First-principles data

* WO3 (P4/nmm): DFT (PBEsol) V/N 13.9 Å³/atom; vs experimental value: volume = 13.83 Å³/atom (diffraction)
* Ni3IrTi4 (R-3m), (0001)-plane biaxial strain: +0.8%: HSE03 V/N 13.8 Å³/atom
* Zr2Si (I4/mcm): MACE-MPA-0 (machine-learned potential) V/N 19.3 Å³/atom; vs experimental value: volume = 19.39 Å³/atom (diffraction)
* Pd2PtCoSi4 (Pm): MACE-MPA-0 (machine-learned potential) V/N 14.1 Å³/atom
* CrYB4 (Cmmm): OFR2 V/N 9.7 Å³/atom; vs experimental value: CrYB4 (Pbam): volume = 9.87 Å³/atom (diffraction)
* Ti2TaCr (P4/mmm): DFT (PBEsol) V/N 15.2 Å³/atom
* Sn4Rh (P3_121), under 0.5 GPa: DFT (PBEsol) V/N 22.7 Å³/atom
* GaSbSe2Te (P3m1): DFT-LDA V/N 25.3 Å³/atom
* Cr3WNb4N4 (Amm2), +0.5% [100] uniaxial strain: DFT (PBEsol) V/N 11.3 Å³/atom
* Ag7Ni2 (Fmmm): EAM (force field) V/N 16.0 Å³/atom
* CoRh2W (Ama2): r2SCAN meta-GGA (remark: doubtful) V/N 13.4 Å³/atom
* Zn6CuRuSr2 (C2/m), (001)-plane biaxial strain: +3%: HSE06 hybrid DFT V/N 21.8 Å³/atom
* NaBrF6 (R-3m): DFT-LDA V/N 14.0 Å³/atom
* HgAgF5 (Immm): DFT (PBEsol) V/N 16.4 Å³/atom
* Ni6Ta7 (R-3m): AM05 V/N 14.0 Å³/atom
* zincblende MgSe, (001)-plane biaxial strain: -3%: DFT-LDA V/N 24.8 Å³/atom
* AlCu3Te4 (I-42m), +2% [001] uniaxial strain: PET-OMAD-S (machine-learned potential) V/N 25.8 Å³/atom
* K5AgO2Se (P4/mmm): DFT (PBEsol) V/N 27.8 Å³/atom
* InPS3 (Immm): PET-OMat-S (machine-learned potential) V/N 26.8 Å³/atom
* hexagonal perovskite NiBaO3, (0001)-plane biaxial strain: -1%: HSE06 hybrid DFT V/N 13.0 Å³/atom; vs experimental value: unstrained NiBaO3 (P63/mmc): volume = 13.20 Å³/atom (diffraction)
* NaLiGeTeO6 (R3), -2% biaxial strain in the (0001) plane: PET-MAD-S 1.6 (machine-learned potential) V/N 11.3 Å³/atom
* Cr2SnC (R3m): HISS (remark: doubtful) V/N 15.0 Å³/atom
* ZnIn2GeO6 (R3), -1.6% uniaxial strain along [0001]: DFT (PBEsol) V/N 11.1 Å³/atom
* Zn2HgTe3 (Imm2): Stillinger-Weber (force field) V/N 30.1 Å³/atom
* PtSn2S3Se3 (P3m1), (0001)-plane biaxial strain: -0.8%: HSE06+D3 V/N 23.0 Å³/atom
* Al4NiCoIr2 (P4mm): HSE12 V/N 12.6 Å³/atom
* HgSnMg2Se4 (C2/m): PET-OMat-S+D3(BJ) (machine-learned potential) V/N 22.6 Å³/atom
* AlInPAs (Pmn2_1): r2SCAN meta-GGA V/N 24.2 Å³/atom
* chalcopyrite InAgSe2: PET-MAD-S 1.6+D3(BJ) (machine-learned potential) V/N 27.5 Å³/atom; vs experimental value: volume = 27.27 Å³/atom (diffraction)
* vacancy-ordered double perovskite PtRb2Cl6, (001)-plane biaxial strain: +1%: vdW-DF2 V/N 29.2 Å³/atom; vs experimental value: unstrained PtRb2Cl6 (Fm-3m): volume = 26.81 Å³/atom (diffraction)
* Ba2SnO2S2 (P21/m): DFT (PBEsol) V/N 22.7 Å³/atom
* GaBiSn2Se2S3 (Cm): PET-OMat-S (machine-learned potential) V/N 27.6 Å³/atom